Computed values

r²SCAN gives K₁₂WO₆ (space group R-3) a density of 1.80 g/cc, an energy relative to the most stable decomposition products of 55 meV per atom, an atomisation energy per atom of 3.10 eV/atom and a total density of states (TDOS) at EF of 0.29 per eV per atom.
r²SCAN gives a (103) slab of SrZnBiH (space group P4/nmm) a specific surface energy of 0.5 J/m2.
r2SCAN+rVV10 gives KCdCl₃ (potassium cadmium trichloride) (space group Pnma) an E_form of -1.8 eV/atom. Measurements on it find a formation enthalpy of -844.7 kJ/mol (298 K, quoted from Glushko's handbook).
r2SCAN+rVV10, at 300 K with vibrations predicts that Ag₂Sc₃AsTe₄ (space group R-3m) has a vibrationally corrected r²SCAN volume at 300 K of 26.92 Å³/atom.
r²SCAN gives wurtzite-derived magnesium germanium nitride a hydrostatic piezoelectric coefficient dh of 0.6 pC/N, a lowest principal piezoelectric d coefficient (E ∥ polar axis) of -3.8 pC/N, a maximum shear piezoelectric coefficient of 8.2 pC/N, a highest piezoelectric coupling k² for thickness-shear vibration of 7.8 % and a piezoelectric sensing figure of merit of a clamped film of 12.3 GV/m.
r²SCAN gives KBa3Ca12Nb16O48 (space group Fm-3) a V/N of 13 Å³/atom.
r2SCAN+rVV10 gives PdAu₂SiSe₄ (space group Ibam) an energy relative to the most stable decomposition products of 19 meV per atom.
Boltzmann equation in PET-MAD, on a structure that the potential relaxed and DFT didn't gives Be2SeS (space group P-4m2) (temperature: 300) a relative coherence contribution to the lattice thermal conductivity at 300 K (BTE, machine-learned potential) of 0.09 %, a four-phonon scattering fraction for heat-carrying phonons at 300 K (BTE, MLIP) of 4.8 %, a thermal-conductivity-weighted median phonon mean free path at 300 K from the BTE with a machine-learning interatomic potential of 217.8 nm, an aa component of the lattice thermal conductivity tensor at 300 K (phonon Boltzmann equation, ML interatomic potential) of 92.14 W/m-K, a lattice thermal conductivity κb at 300 K from BTE calculations with an ML potential of 92.14 W/m-K and a MLIP-based BTE lattice thermal conductivity along c at 300 K of 70.26 W/m-K.
r2SCAN+rVV10, for the best-conducting or the mean polarisation gives NdHf₃S₆ (space group I4₁/amd) a first plasmon energy Ep (best-conducting or mean polarisation) of 1.85 eV.
r²SCAN predicts that a (110) slab of Nb₂MoSe (space group P4₂/nbc) has a vacuum work function of 3.9 eV.
Boltzmann equation in the hybrid HSE06 predicts that AlC₂P (space group I-42d) (temperature: 300) has a HSE06-BTE ⟨κl⟩ at 300 K of 244.67 W/m-K, a smallest eigenvalue of the HSE06 κl tensor at 300 K of 234.8 W/m-K, a max/min LTC anisotropy at 300 K (DFT-HSE06 + BTE) of 1.06, a mean ratio of phonon linewidth to phonon frequency at 300 K from the Boltzmann equation with HSE06 force constants of 0.18 % and a wave-like tunneling fraction of κL at 300 K from the Boltzmann transport equation with HSE06 of 0.26 %.
r2SCAN+U, at 300 K with vibrations predicts that Li2MnSi2O6 (space group Fdd2) has an atomic volume at 300 K with phonon contributions (r2SCAN+U) of 11.69 Å³/atom.